Simulation summary

| compound | symmetry | method | result | experiment |
|---|---|---|---|---|
| Na6GaF12 | R-3 | HSE06 | maximum absolute site-projected moment within F spheres 0.49 Bohr magnetons | - |
| EuFe2P2 | I4/mmm | r2SCAN+U | mean local plus induced spin moment per Eu atom 7.05 Bohr magnetons; mean local plus induced spin moment per Fe atom 2.27 Bohr magnetons | - |
| NiHfBr6 | P-31c | r2SCAN+U+rVV10 | VB1–VB2 splitting in the spin channel of the VBM 0.00 eV | - |
| LaNiRu2Ga4 | R-3m | r²SCAN | elastic stiffness C11 227 GPa; elastic stiffness C12 104 GPa; elastic stiffness C13 76.0 GPa; elastic stiffness C33 162 GPa; elastic stiffness C44 57.2 GPa; elastic stiffness C14 -24.6 GPa | - |
| AuSc4Se2S | P2/m | r²SCAN | per-atom electron population of the occupied Au(5d) states 9.5; barycentre of the filled part of the Au 5d band referenced to the Fermi energy -5.50 eV; per-atom electron population of the occupied Sc(3d) states 1.9; barycentre of the filled part of the Sc 3d band referenced to the Fermi energy -2.79 eV; per-atom electron population of the occupied Se(4p) states 4.8; barycentre of the filled part of the Se 4p band referenced to the Fermi energy -4.79 eV | - |
| MnPtZn4 | Cmmm | r²SCAN | average Mn Bader charge 0.79 e; average Pt Bader charge -1.24 e; average Zn Bader charge 0.11 e | - |
| Nb2V3Ga | R-3m | r²SCAN | density of states at the Fermi level 0.98 per eV per atom | - |
| MgAg6Al | P-6m2 | r²SCAN | free-carrier plasma frequency 7.13 eV; square root of the mean-square Fermi velocity 10.7 ×10⁵ m/s; product of electrical resistivity ρ and carrier mean free path λ 11.3 ×10⁻¹⁶ Ω m²; smallest principal plasma frequency 6.60 eV; max. plasma freq. 8.08 eV; resistivity scaling figure of merit ρλ for the best axis 8.92 ×10⁻¹⁶ Ω m² | - |
| Y2Al2Sn | P4/mbm | r²SCAN | heat of formation -0.58 eV per atom | - |
| La2Bi4O9 | P-3c1 | r2SCAN shifted to the HSE06 gap + SOC | refractive index in the long-wavelength limit 2.37; electronic dielectric constant 5.62; refractive index at a wavelength of 589 nm 2.50; birefringence Δn at long wavelengths 0.063; birefringence at 589 nm 0.084; V-number 14 | - |
| K2UO2Se2 | C2/m | r2SCAN shifted to the HSE06 gap | refractive index at 589 nm in a direction 21° from the a axis 2.00; RI at 589 nm (10° from the c axis) 2.53; refractive index along the b axis at 589 nm 2.96 | - |
| Sr6Sc2Al4O15 | C2 | r²SCAN | avg. Bader vol. (Sr) 16.4 Å^3; avg. Bader vol. (Sc) 8.3 Å^3; avg. Bader vol. (Al) 3.5 Å^3; avg. Bader vol. (O) 15.8 Å^3 | - |
| Bi2MgTe4 | R-3m | r2SCAN+rVV10 | theoretical band gap 1.03 eV | - |
| antiperovskite Lu3AlC | Pm-3m | r²SCAN | per-atom electron population of the occupied C(2p) states 3.4; barycentre of the filled part of the C 2p band referenced to the Fermi energy -2.25 eV | - |
| SrCeCuSe4 | P2_1/m | r2SCAN+rVV10 | shortest Cu–Se distance 2.36 angstrom; shortest Ce–Se distance 2.88 angstrom; shortest Sr–Se distance 3.06 angstrom | - |
| CaYAsSe | R3m | r2SCAN+rVV10 | hole effective mass mh* in the (001) plane 0.45 m₀; c-axis hole mass mh,c 0.64 m₀ | - |
| Th2Zn17-type Sm2Zn17 | - | r²SCAN | heat of formation -0.30 eV per atom | - |
| Ba2La2ZnW2O12 | R-3 | GW (G0W0@r2SCAN) | theoretical band gap 5.21 eV | band gap = 3.75 eV (powder, diffuse reflectance) |
| La3Fe2Cu2Si4 | Immm | r²SCAN | free-carrier plasma frequency 1.94 eV; square root of the mean-square Fermi velocity 2.38 ×10⁵ m/s; product of electrical resistivity ρ and carrier mean free path λ 33.6 ×10⁻¹⁶ Ω m²; smallest principal plasma frequency 1.43 eV; max. plasma freq. 2.29 eV; resistivity scaling figure of merit ρλ for the best axis 25.8 ×10⁻¹⁶ Ω m² | - |
| Sr2HfNbO6 | Fm-3m | HSE06 | maximum absolute site-projected moment within Nb spheres 0.43 Bohr magnetons | - |
| YbHgF4 | P4/mmm | r²SCAN | avg. Bader vol. (Yb) 12.5 Å^3; avg. Bader vol. (Hg) 22.5 Å^3; avg. Bader vol. (F) 13.2 Å^3 | - |
| Nb7Zn6 | R-3m | r²SCAN | color coordinate L* 81; a* 0.00; color parameter b* 0.00; chroma C* 0.00 | - |
| RbGd(SeO4)2 | C2/m | r²SCAN | electron effective mass m* 0.73 m₀ | - |
| La3Ni4Al7 | C2/m | r²SCAN | avg. Bader vol. (La) 21.4 Å^3; avg. Bader vol. (Ni) 23.1 Å^3; avg. Bader vol. (Al) 14.2 Å^3 | - |